DFT results

We ran DFT-r2SCAN on the (10-11) facet of manganese ruthenium silicide (MnRuSi) (space group P-62m) and found that its electron work function is 4.15 eV. When zinc-blende ScP is calculated with r²SCAN+rVV10, the magnetization M is 0.00 Bohr magnetons per atom. In the lab, PdS2 (Pbca) shows a volume of 18.99 Å³/atom (diffraction). We ran r²SCAN+rVV10 on PdS2 (space group P2/m) (no spin) and found that its volume per atom is 20.1 Å3/atom. When the (331) surface of Rh2CoIn (space group Fm-3m) is calculated with DFT-r2SCAN, the electron work function is 4.46 eV.